Computed values

Bi₃Sb (R3m, No. 160) by rev-vdW-DF2 => net magnetic moment 0.00 μB/atom
NaNd(SeO₄)₂ (P1̄, No. 2) by r2SCAN meta-GGA (remark: 4f moments left out) => net magnetic moment 0.00 μB/atom
Ca2Cu (Pnma) by optB86b-vdW => net magnetic moment 0.00 μB/atom
Sc6FeAs2 (P-62m) by r2SCAN meta-GGA => net magnetic moment 0.06 μB/atom
DyRh₂Ge₂ (I4/mmm, No. 139) by r2SCAN meta-GGA (remark: 4f moments left out) => net magnetic moment 0.00 μB/atom; vs measured: saturation moment per atom 1.594 μB (in a saturating field, 1.4 K, extraction magnetometry)
SmTi₂Ir₂ (I4/mmm, No. 139) by r2SCAN meta-GGA (remark: 4f moments left out) => net magnetic moment 0.00 μB/atom
InWO₄ (P2/c, No. 13) by r2SCAN meta-GGA (remark: the magnetic order is undecided) => net magnetic moment 0.00 μB/atom
MoIrSi (Pnma, No. 62) by r2SCAN meta-GGA => net magnetic moment 0.00 μB/atom
Sc5Si4 (Cmce) by r2SCAN meta-GGA => net magnetic moment 0.00 μB/atom
Ba2Zn2(AsO4)2(TeO3) (P21/c) by r2SCAN meta-GGA => net magnetic moment 0.00 μB/atom
As₁₆S₁₇ (P2, No. 3) by r2SCAN+rVV10 => net magnetic moment 0.00 μB/atom
Ti2VPd (P4/mmm) by r2SCAN meta-GGA => net magnetic moment 0.00 μB/atom
ErNi₂B (Pnma, No. 62) by r2SCAN meta-GGA (remark: 4f moments left out) => net magnetic moment 0.00 μB/atom
MnFe₄Ga (P3m1, No. 156) by r2SCAN meta-GGA => net magnetic moment 2.07 μB/atom
ScCoAl (Amm2) by r2SCAN meta-GGA (remark: the magnetic order is undecided) => net magnetic moment 0.33 μB/atom
CuSb (Pmma, No. 51) by r2SCAN+rVV10 => net magnetic moment 0.00 μB/atom
Mn2CuAl3 (Cmmm) by r2SCAN meta-GGA (remark: the magnetic order is undecided) => net magnetic moment 0.00 μB/atom
Tl2ThTe3 (C2/m) by r2SCAN meta-GGA => net magnetic moment 0.00 μB/atom
Cs₈Sm₇GaGe₈Se₃₂ (P1, No. 1) by HSEsol (remark: 4f moments left out) => net magnetic moment 0.00 μB/atom
Lu₂RuSn₂ (Pbam, No. 55) by r2SCAN meta-GGA => net magnetic moment 0.00 μB/atom
MgAgSb (I4̄c2, No. 120) by r2SCAN meta-GGA => net magnetic moment 0.00 μB/atom
Ni₂₅Si₉ (P3̄, No. 147) by r2SCAN meta-GGA => net magnetic moment 0.00 μB/atom
La₃TlN (Pm3̄m, No. 221) by r2SCAN+rVV10 => net magnetic moment 0.00 μB/atom
TlBiSe2 (R-3m) by r2SCANh => net magnetic moment 0.00 μB/atom